Calculated properties

Formula; Symmetry; Case; Theory; Computed band gap [eV]; experiment
Ba2RuO2Se2; C2/m; (010) surface plane, 6.0 Å thick layer; HSE12s; 0.0; -
Mg4Ag3; I4/mmm; (100) surface plane, 8.3 Å thick layer; r2SCAN; 0.0; -
Hf3Mn2Ag; P4/mmm; (110) surface, 6.6 Å film; PBEsol; 0.0; -
hexagonal Ni3In; -; (10-10) surface plane, 13.7 Å thick layer; HSE06; 0.0; bulk Ni3In (P63/mmc): band gap = 0 eV (a metal, no gap)